First-principles data

Compound; Symmetry; System; Method; Remark; Result; measured
HgMgSeTe; Pmn2_1; -; HSE06; -; enthalpy of formation -0.78 eV atom⁻¹; -
Hf5Te4; I4/m; -; PBEsol+SOC; -; DOS within ~0.2 eV of EF 0.566 states/eV per atom; -
BiTe; F-43m; -; optB86b-vdW; doubtful: it includes the strain energy of another functional's geometry; enthalpy of formation 0.28 eV atom⁻¹; BiTe (P-3m1): formation enthalpy -34 kJ/mol (298 K, EMF of concentration cells)
Fr4ZnP2; R-3m; on the lattice of Fr4CdP2; PET-MAD-S 1.6 (machine-learned potential); -; "elastic stiffness coefficient c44 2.81 GPa; isotropic Poisson ratio (VRH) 0.376; longitudinal wave velocity of the polycrystalline aggregate 2.010 km/s; transverse acoustic velocity vT in polycrystalline form 0.895 km/s; θD from the mean sound velocity 84.06 K"; -
Sc2Co2Zn; Immm; -; PET-OMat-S (machine-learned potential); -; softest optical mode frequency at q = 0 (negative if unstable) 130.9 1/cm; -
CaPdPO6; P312; on the lattice of BaPdPO6; r2SCAN; doubtful: the average over energy may be far from the value at the Fermi level itself, and can even change the other way; DOS within ~0.2 eV of EF 0.603 states/eV per atom; -
krypton; Fm-3m; -; rVV10; -; volume 41.9 Å³ per atom; -
LiBa2AgP2; P-6m2; -; r2SCAN; -; θD from the mean sound velocity 294.0 K; -